{"formula": "La₄O", "sg": "R3̄m", "case": "N substituting for O, sublattice concentration 1/7", "xc": "GGA-PBEsol", "cell parameter a [Å]": 7.211, "unit-cell parameter c [Å]": 8.855, "mean distance between the dopant and its 6 nearest neighbours [Å]": 2.526, "atomic volume change ΔΩ/Ω0 [%]": 0.390}
{"formula": "ZnKRbGe", "sg": "Amm2", "xc": "r²SCAN", "cell parameter a [Å]": 6.236, "b-axis length [Å]": 10.72, "unit-cell parameter c [Å]": 7.871}
{"formula": "Y₃Si₄", "sg": "Cmcm", "xc": "GGA-PBEsol", "cell parameter a [Å]": 3.935, "b-axis length [Å]": 10.42, "unit-cell parameter c [Å]": 13.53}
{"formula": "brownmillerite-type Al₂Ca₂O₅", "experimental value": "a = 14.469 Å (powder, Rietveld refinement, on the paper's own axes), density = 3480 kg/m³ (orthorhombic, prepared at 2500 MPa, X-ray density)", "xc": "HSE", "cell parameter a [Å]": 14.38, "b-axis length [Å]": 5.414, "unit-cell parameter c [Å]": 5.235, "crystallographic density Dx [g cm⁻³]": 3.490, "average nearest-neighbor distance ⟨dNN⟩ [Å]": 1.924, "average distance between Ca and its 7 nearest neighbours [Å]": 2.425}
{"formula": "BaAl4O7", "sg": "C2/c", "xc": "r²SCAN", "cell parameter a [Å]": 13.20, "b-axis length [Å]": 9.246, "unit-cell parameter c [Å]": 5.614, "conventional unit-cell parameter β [degrees]": 104.5}
{"formula": "Y2IrNi3", "sg": "R-3m", "case": "Co substituting for Ir, 1 in 4", "xc": "r²SCAN", "cell parameter a [Å]": 5.049, "unit-cell parameter c [Å]": 12.74, "mean distance between the dopant and its 6 nearest neighbours [Å]": 2.523, "atomic volume change ΔΩ/Ω0 [%]": -0.880}
{"formula": "GeGa2O4", "sg": "Ama2", "case": "H substituting for O (site 1 of 3), 1 in 24", "xc": "r²SCAN", "cell parameter a [Å]": 8.236, "b-axis length [Å]": 9.967, "unit-cell parameter c [Å]": 5.081, "mean distance between the dopant and its 2 nearest neighbours [Å]": 1.747, "atomic volume change ΔΩ/Ω0 [%]": 1.374}
{"formula": "ScLiC₂O₆", "sg": "R3̄", "xc": "HSE", "cell parameter a [Å]": 4.723, "unit-cell parameter c [Å]": 15.45}
{"formula": "GaIn₃P₂As₂", "sg": "R3m", "case": "Sb substituting for As (site 3 of 4), sublattice concentration 1/12", "xc": "r²SCAN", "cell parameter a [Å]": 4.181, "unit-cell parameter c [Å]": 82.24, "mean distance between the dopant and its 4 nearest neighbours [Å]": 2.698, "atomic volume change ΔΩ/Ω0 [%]": 0.991}
{"formula": "NbAg₃Se₂Te₂", "sg": "Cmm2", "case": "Pb substituting for Ag (site 2 of 2), sublattice concentration 1/12", "xc": "r²SCAN", "cell parameter a [Å]": 9.058, "b-axis length [Å]": 9.159, "unit-cell parameter c [Å]": 6.212, "mean distance between the dopant and its 4 nearest neighbours [Å]": 3.012, "atomic volume change ΔΩ/Ω0 [%]": 2.550}
{"formula": "Ni₂Co₂Ru₃", "sg": "Cm", "xc": "GGA-PBEsol", "cell parameter a [Å]": 10.96, "b-axis length [Å]": 2.575, "unit-cell parameter c [Å]": 6.219, "crystallographic density Dx [g cm⁻³]": 10.96, "average nearest-neighbor distance ⟨dNN⟩ [Å]": 2.494, "conventional unit-cell parameter β [degrees]": 111.6}
{"formula": "hexagonal GaYO₃", "sg": "P6₃cm", "case": "C substituting for Ga, sublattice concentration 1/6", "xc": "r²SCAN", "cell parameter a [Å]": 6.181, "unit-cell parameter c [Å]": 11.54, "mean distance between the dopant and its 5 nearest neighbours [Å]": 1.922, "atomic volume change ΔΩ/Ω0 [%]": 3.687}
{"formula": "Al₃Ga₃N₄P₂", "sg": "P3m1", "case": "S substituting for N (site 3 of 4), sublattice concentration 1/12", "xc": "r²SCAN", "cell parameter a [Å]": 3.397, "unit-cell parameter c [Å]": 16.93, "mean distance between the dopant and its 4 nearest neighbours [Å]": 2.352, "atomic volume change ΔΩ/Ω0 [%]": 4.014}
{"formula": "In₂La₄O", "sg": "I4/mmm", "xc": "r²SCAN", "cell parameter a [Å]": 4.928, "unit-cell parameter c [Å]": 17.46}
{"formula": "GaAuS₂", "sg": "Cc", "case": "Sn substituting for Ga, sublattice concentration 1/8", "xc": "HSE", "cell parameter a [Å]": 8.666, "b-axis length [Å]": 8.805, "unit-cell parameter c [Å]": 6.480, "mean distance between the dopant and its 4 nearest neighbours [Å]": 2.611, "atomic volume change ΔΩ/Ω0 [%]": 3.216}
{"formula": "SnSrO₃", "sg": "R3̄c", "case": "Ag substituting for Sr, Ag doping level: 25%", "xc": "r²SCAN", "remark": "doubtful: the cells may differ in a second way, such as a distortion that only some of them made, so their differences needn't come from the stated change", "cell parameter a [Å]": 5.690, "unit-cell parameter c [Å]": 13.98, "mean distance between the dopant and its 3 nearest neighbours [Å]": 2.234, "atomic volume change ΔΩ/Ω0 [%]": -1.297}
{"formula": "Cu₂SiS₃", "case": "(010) surface slab, ~11 Å thick, indexed on the ordered crystal's axes", "xc": "GGA-PBEsol", "cell parameter a [Å]": 3.634, "b-axis length [Å]": 5.203, "average nearest-neighbor distance ⟨dNN⟩ [Å]": 2.143, "vertical height h between the lowest and highest atoms [Å]": 9.103}
{"formula": "MoZrSeTe₃", "sg": "P3m1", "case": "P substituting for Te (site 3 of 3), sublattice concentration 1/12", "xc": "r2SCAN+rVV10", "cell parameter a [Å]": 3.671, "unit-cell parameter c [Å]": 13.54, "mean distance between the dopant and its 3 nearest neighbours [Å]": 2.557, "atomic volume change ΔΩ/Ω0 [%]": -2.493}
{"formula": "MnZnGa2", "sg": "P4/mmm", "case": "Cu substituting for Zn, 1 in 8", "xc": "r²SCAN", "cell parameter a [Å]": 3.909, "unit-cell parameter c [Å]": 3.815, "mean distance between the dopant and its 12 nearest neighbours [Å]": 2.713, "atomic volume change ΔΩ/Ω0 [%]": -0.953}
{"formula": "Engel's salt (KMgH₉C₂O₁₀)", "xc": "HSE", "cell parameter a [Å]": 5.311, "b-axis length [Å]": 6.686, "unit-cell parameter c [Å]": 7.097}
{"formula": "Ni₂TaHf₃", "sg": "Fmm2", "xc": "r²SCAN", "cell parameter a [Å]": 5.095, "b-axis length [Å]": 9.023, "unit-cell parameter c [Å]": 8.877, "crystallographic density Dx [g cm⁻³]": 13.57, "average nearest-neighbor distance ⟨dNN⟩ [Å]": 2.642, "min. internuclear distance [Å]": 2.548}
{"formula": "ThNCl", "sg": "P4/nmm", "case": "Se substituting for Cl, sublattice concentration 1/16", "xc": "r²SCAN", "cell parameter a [Å]": 4.083, "unit-cell parameter c [Å]": 7.034, "mean distance between the dopant and its 13 nearest neighbours [Å]": 3.329, "atomic volume change ΔΩ/Ω0 [%]": 0.093}
{"formula": "V4HfTiO10", "sg": "Amm2", "xc": "HSE", "cell parameter a [Å]": 10.06, "b-axis length [Å]": 3.758, "unit-cell parameter c [Å]": 9.983}
{"formula": "Pb₄S₂SeTe", "sg": "Pm", "case": "Cl substituting for S (site 1 of 2), sublattice concentration 1/8", "xc": "r2SCAN+rVV10", "cell parameter a [Å]": 4.398, "b-axis length [Å]": 4.363, "unit-cell parameter c [Å]": 12.32, "mean distance between the dopant and its 6 nearest neighbours [Å]": 3.191, "atomic volume change ΔΩ/Ω0 [%]": 0.502}
{"formula": "AlAu₂Pd₃", "sg": "C2/m", "xc": "r²SCAN", "cell parameter a [Å]": 4.172, "b-axis length [Å]": 12.54, "unit-cell parameter c [Å]": 7.121}
{"formula": "calciotantite (Ta₄CaO₁₁)", "case": "Nb substituting for Ta (site 2 of 2), sublattice concentration 1/8", "xc": "HSE", "cell parameter a [Å]": 6.224, "unit-cell parameter c [Å]": 12.26, "mean distance between the dopant and its 6 nearest neighbours [Å]": 1.982, "atomic volume change ΔΩ/Ω0 [%]": -0.030}
{"formula": "TaGaBaO₅", "sg": "C2/c", "xc": "HSE", "cell parameter a [Å]": 7.115, "b-axis length [Å]": 9.447, "unit-cell parameter c [Å]": 7.569, "crystallographic density Dx [g cm⁻³]": 6.711, "average nearest-neighbor distance ⟨dNN⟩ [Å]": 1.978, "conventional unit-cell parameter β [degrees]": 114.4}
{"formula": "TiHfN", "sg": "P3m1", "case": "O substituting for N, sublattice concentration 1/9", "xc": "r²SCAN", "cell parameter a [Å]": 3.121, "unit-cell parameter c [Å]": 4.964, "mean distance between the dopant and its 6 nearest neighbours [Å]": 2.216, "atomic volume change ΔΩ/Ω0 [%]": -0.230}
{"formula": "Ni₃Fe₂Mn", "sg": "P4/mmm", "xc": "GGA-PBEsol", "cell parameter a [Å]": 2.450, "unit-cell parameter c [Å]": 21.31}
{"formula": "AlGa₂Sr", "sg": "Pnma", "xc": "r²SCAN", "cell parameter a [Å]": 7.587, "b-axis length [Å]": 4.184, "unit-cell parameter c [Å]": 11.50, "crystallographic density Dx [g cm⁻³]": 4.622, "average nearest-neighbor distance ⟨dNN⟩ [Å]": 2.742, "min. internuclear distance [Å]": 2.549}
{"formula": "Pt₂Ca₅", "sg": "P1̄", "xc": "r²SCAN", "cell parameter a [Å]": 6.668, "b-axis length [Å]": 7.616, "unit-cell parameter c [Å]": 8.731}
{"formula": "Ti3Sn", "sg": "Pm-3m", "case": "Nb substituting for Sn, 1 in 8", "xc": "r²SCAN", "cell parameter a [Å]": 4.150, "mean distance between the dopant and its 12 nearest neighbours [Å]": 2.876, "atomic volume change ΔΩ/Ω0 [%]": -0.354}